r²SCAN+rVV10 predicts that fluorite-type SrCl2 in Fm-3m has a calculated band gap of 5.87 eV. Experiment gives it a band gap of 7.5 eV (Cl K and L2).

r2SCAN gives trigonal LaMnRuO₆ in #149 a magnetisation μ0M in r2SCAN of 0.00 T.

PBEsol predicts that hexagonal Ti₂Sb in #194 has an energy of formation of -0.42 eV per atom.

r2SCAN predicts that orthorhombic HfTaCo₂H₆ in #38 has a volume of 7.3 Å³ per atom.

r2SCAN gives trigonal Li₃Mg₂Hg in #156 a volume of 18.8 Å³ per atom.

HSE06 gives Ba3Tm2O6 in R-3c an energy of formation of -3.12 eV per atom.

a learned potential, which relaxed it where DFT didn't gives Ni2PO4F in I41/amd a volume, as a learned potential alone relaxes it of 10.81 Å³ per atom, a formation energy, as a learned potential alone relaxes it of -2.098 eV per atom and an energy above rivals, as a learned potential alone relaxes it of -9 meV per atom.

HSE06 predicts that hexagonal KCaBiF₆ in #174 has a net moment of 0.00 μB per atom.

r²SCAN+U gives triclinic Zr₈Mo₄O₁₅(O₂)(PO₄)₈ in #1 a volume of 16.4 Å³ per atom.

r²SCAN+rVV10 predicts that cubic perovskite BaRuO3 in Pm-3m has a volume of 12.8 Å³ per atom. Experiment gives BaRuO3 (R-3m) a volume of 13.78 Å³/atom (diffraction).

r2SCAN gives orthorhombic GdNiO₃ in #62 (remark: the magnetic order is undecided) a largest atomic moment of 6.86 μB, a magnetisation of 1.74 T, a size of the spin polarisation at Fermi level of 100 % and a lead of parallel spins over the best other order of 1 meV per magnetic atom. Measurements on GdNiO3 (Pnma) find a saturation moment per atom of 1.5 μB (powder, in a saturating field, 2 K, magnetization to 14 T).

HSE06 predicts that LaHfO2N in I212121 has a calculated least direct gap of 3.96 eV, a density of 8.70 g/cm³ and an energy above competing phases of 22 meV/atom. In experiments on LaHfO2N (Pnma), the band gap is 3.35 eV.

r²SCAN+rVV10 predicts that Ho2S3 in R-3c has a density of 5.75 g/cm³ and an energy above competing phases of 25 meV/atom. Experiment gives Ho2S3 (monoclinic, P21/m) a density of 6.07 g/cm³.

r2SCAN predicts that BaMnNiP2 in P4/nmm has a net moment of 0.00 μB per atom.

r²SCAN+rVV10 gives rhombohedral LiCrBr₃ in #161 an energy of formation of -1.25 eV per atom.

r²SCAN+U+rVV10 gives triclinic NiHPO₄·4H₂O in #1 a net moment of 0.00 μB per atom.

r2SCAN predicts that the B2 YCu(110) surface has a work function of 3.26 eV.

r2SCAN gives tetragonal YRu₂As₂ in #139 an energy of formation of -0.79 eV per atom.

r²SCAN+rVV10 predicts that orthorhombic Na₂ZnSe₂ in #72 has a calculated least direct gap of 2.54 eV. Measurements on Na2ZnSe2 (Ibam) find a band gap of 2.9 eV (powder, diffuse reflectance).

PBE predicts that MgF2 in P63/mmc has a calculated least direct gap of 6.69 eV. In the lab, MgF2 (P42/mnm) shows a band gap of 12.4 eV (reflectance).

r²SCAN+rVV10 gives Mn7Sb8 in P-3m1 a net moment of 1.62 μB per atom.

r²SCAN+rVV10 gives trigonal NaLaS₂ in #164 a volume of 25.9 Å³ per atom.

r2SCAN gives trigonal RbAlW₂O₈ in #164 a calculated band gap of 5.21 eV.

PBE force theorem, mean field gives Sr2CrRuO6 in I4/m (transition: Curie) a mean-field Curie temperature by the force theorem of 818 K.

r²SCAN+U gives tetragonal AgVO₃ in #80 a density of 5.63 g/cm³ and an energy above competing phases of 128 meV/atom. As measured, AgVO3 (orthorhombic) has a density of 5200 kg/m³.

r2SCAN gives cubic Hf₄Ir₇Ge₆ in #229 a net moment of 0.00 μB per atom.

r²SCAN+U predicts that monoclinic Na₃Fe₃TiO₈ in #10 has a net moment of 0.00 μB per atom.

r2SCAN predicts that tetragonal LiGdPd₂S₄ in #131 has a largest atomic moment of 6.98 μB, a magnetisation of 0.00 T and a lead of parallel spins over the best other order of -2 meV per magnetic atom.

r²SCAN+U predicts that orthorhombic BaNiO₂ in #24 has a largest atomic moment of 1.47 μB, a magnetisation of 0.00 T and a lead of parallel spins over the best other order of -137 meV per magnetic atom.

r2SCAN gives hexagonal Ba₅In₅Pb in #187 a bulk modulus of 29 GPa.

r2SCAN predicts that CsIn2SbO6 in C2/m has a bulk modulus of 53 GPa.

r²SCAN+rVV10 predicts that tetragonal Cs₂BeMn₂Se₄ in #134 has an energy of formation of -1.17 eV per atom.